DFT results

In the lab, CdO (Fm-3m) shows a smallest direct gap of 2.22 eV (polycrystal, optical, degenerate n-type, annealed at 800 C, Burstein-shifted, photocurrent spectroscopy). We ran r2SCAN meta-GGA on zinc-blende CdO(110) surface (5.4 Å thick film) and found that its computed smallest direct gap is 1.032 eV. When VNbO4 (Imm2) is calculated with MACE-MPA-0 (machine-learned potential), the bulk modulus is 117 GPa. We ran DFT (PBE) on EuAg5 (P6/mmm) and found that its largest spin moment on one atom is 6.782 μB. In experiments on Si (Fd-3m), the volume is 20.02 Å³/atom (diffraction). We ran r2SCAN meta-GGA on Si and found that its volume is 20 Å³/atom.